Calculated properties

formula; space group; system; theory; remark; result; measured
NiAg8In5; Amm2; -1.5% biaxial strain in the (001) plane, other dimensions held; PBEsol; -; "mean density of states in a window of roughly ±0.4 eV centred on EF 0.323 states/eV per atom; E(ε) − E(0) 5.997 meV per atom; mean in-plane stress (negative in compression) -3.760 GPa"; -
Pd2MoTi3; P-3m1; P = 4 GPa; PBEsol; -; mean density of states in a window of roughly ±0.4 eV centred on EF 0.976 states/eV per atom; -
In6N2P3Sb; Pm; biaxially strained by +0.5% in the (010) plane; HSE06; -; mean density of states in a window of roughly ±0.4 eV centred on EF 0.067 states/eV per atom; -
Co (cobalt); Fm-3m; two-up, two-down spin sequence; optB88-vdW+SOC; -; "mean density of states in a window of roughly ±0.4 eV centred on EF 2.343 states/eV per atom; maximum local spin moment 0.000 μB; total energy relative to the calculation initialised with parallel magnetic moments 121.9 meV per Co atom"; Co (cubic close-packed (fcc), nanocrystalline, Fm-3m): ordered moment = 1.8 μB (film, 21.6 nm, for Co, 300 K, SQUID magnetometry)
WNb3S7Te; Pm; -; LDA; -; mean density of states in a window of roughly ±0.4 eV centred on EF 0.611 states/eV per atom; -
Zn4Cu4ScYSr2; C2/m; -; HSE06; -; mean density of states in a window of roughly ±0.4 eV centred on EF 0.639 states/eV per atom; -
Nb3TiS8; P-3m1; -3% equibiaxial strain in (0001), other strain components zero; optB88-vdW; -; mean density of states in a window of roughly ±0.4 eV centred on EF 0.460 states/eV per atom; -
AuNiCr2; P4/mmm; -; MN15-L; -; "mean density of states in a window of roughly ±0.4 eV centred on EF 1.022 states/eV per atom; DOS spin polarization near EF -9.92 %; maximum local spin moment 3.641 μB"; -
Nb3Si5C8; P3m1; P = 9 GPa; HSE06; -; mean density of states in a window of roughly ±0.4 eV centred on EF 0.247 states/eV per atom; -
BiZrCa2O6; P21/c; -; r2SCAN; -; mean density of states in a window of roughly ±0.4 eV centred on EF 0.210 states/eV per atom; -
Ti2NbVO8; P2/m; -; r²SCAN-L; doubtful: the run may have ended in a false, metastable or unconverged electronic or spin state; "mean density of states in a window of roughly ±0.4 eV centred on EF 0.244 states/eV per atom; DOS spin polarization near EF 87.70 %; maximum local spin moment 1.673 μB"; -
WIrO4; I41md; uniaxial [100] strain of -1.6%; r2SCAN; -; "mean density of states in a window of roughly ±0.4 eV centred on EF 0.421 states/eV per atom; σ_uniaxial (tensile > 0) -5.753 GPa"; -
Mo5W2Ta; I4/mmm; -; HSE06; -; mean density of states in a window of roughly ±0.4 eV centred on EF 0.375 states/eV per atom; -
ordered VW0.5Mo0.5S4; Imm2; -; LDA; -; "mean density of states in a window of roughly ±0.4 eV centred on EF 0.409 states/eV per atom; maximum local spin moment 0.000 μB"; -
Sc3RhGaAl2SnGe; Pm; -; HSE06; -; mean density of states in a window of roughly ±0.4 eV centred on EF 0.262 states/eV per atom; -
Ca2Sc3Se6; C2/m; on the lattice of Ca2Sc3S6; r²SCAN+D3(BJ)-ATM; -; mean density of states in a window of roughly ±0.4 eV centred on EF 0.259 states/eV per atom; -
Al5Te6; C2/m; constrained to the In5Te6 lattice; HSE06; -; mean density of states in a window of roughly ±0.4 eV centred on EF 0.245 states/eV per atom; -
Ge10Sn3SiC2; Cm; +3.6% uniaxial strain along [010], other dimensions held; r2SCAN; -; "mean density of states in a window of roughly ±0.4 eV centred on EF 0.153 states/eV per atom; E(ε) − E(0) 11.00 meV per atom; σ_uniaxial (tensile > 0) 4.518 GPa"; -
CrNb2Ta3C6; P3m1; uniaxial [1-100] strain of -4.5%; optB86b-vdW; -; "mean density of states in a window of roughly ±0.4 eV centred on EF 0.407 states/eV per atom; DOS spin polarization near EF 15.03 %; maximum local spin moment 1.574 μB"; -
Ca2Ni6Cu3Ag; Imm2; +0.75% uniaxial strain along [001]; PBEsol; -; "mean density of states in a window of roughly ±0.4 eV centred on EF 1.002 states/eV per atom; E(ε) − E(0) 0.358 meV per atom; σ_uniaxial (tensile > 0) 1.097 GPa"; -
Sn2AuSb3; Cm; -; optPBE-vdW; -; mean density of states in a window of roughly ±0.4 eV centred on EF 0.277 states/eV per atom; -
ordered NbSnS3.5Se0.5; P3m1; -; r²SCAN+rVV10; -; "mean density of states in a window of roughly ±0.4 eV centred on EF 0.325 states/eV per atom; Voigt–Reuss–Hill shear modulus 26.29 GPa; Young's modulus (Voigt–Reuss–Hill average) 64.76 GPa; elastic stiffness constant C11 147.0 GPa; elastic stiffness constant C12 37.04 GPa; elastic stiffness constant C13 11.49 GPa"; -
Pd3Te8; R-3; +0.8% uniaxial strain along [0001]; r2SCAN; -; "mean density of states in a window of roughly ±0.4 eV centred on EF 0.512 states/eV per atom; E(ε) − E(0) 0.421 meV per atom; σ_uniaxial (tensile > 0) 0.652 GPa"; -
HfScIr2; P42/mmc; -; r2SCAN; -; "mean density of states in a window of roughly ±0.4 eV centred on EF 0.664 states/eV per atom; energy relative to the Fm-3m ordering 5.879 meV per atom"; -
Al8Ni2PtIrW4; Fmm2; -; LDA; -; mean density of states in a window of roughly ±0.4 eV centred on EF 0.489 states/eV per atom; -
Ga2AlZn3Au6Sr3; F222; biaxially strained by -1% in the (010) plane; PBEsol; -; "mean density of states in a window of roughly ±0.4 eV centred on EF 0.456 states/eV per atom; E(ε) − E(0) 0.648 meV per atom; mean in-plane stress (negative in compression) -0.485 GPa"; -
Sb8O8Te3S; P4/mmm; -; HSE06; -; mean density of states in a window of roughly ±0.4 eV centred on EF 0.052 states/eV per atom; -
Mo13Nb2Ta; P4/mmm; -; LDA (VWN); doubtful; mean density of states in a window of roughly ±0.4 eV centred on EF 0.501 states/eV per atom; -
Co2SrGeP; Fmm2; chemically ordered, I4mm; PBEsol; -; mean density of states in a window of roughly ±0.4 eV centred on EF 0.641 states/eV per atom; -
Pd2AuTl; P42/mmc; -; PBEsol; -; mean density of states in a window of roughly ±0.4 eV centred on EF 0.363 states/eV per atom; -
SnC9Si2; P-4m2; -; PBEsol; -; mean density of states in a window of roughly ±0.4 eV centred on EF 0.102 states/eV per atom; -
Ag2ZnAlTe4; C2; -; r²SCAN+SOC; -; mean density of states in a window of roughly ±0.4 eV centred on EF 0.472 states/eV per atom; -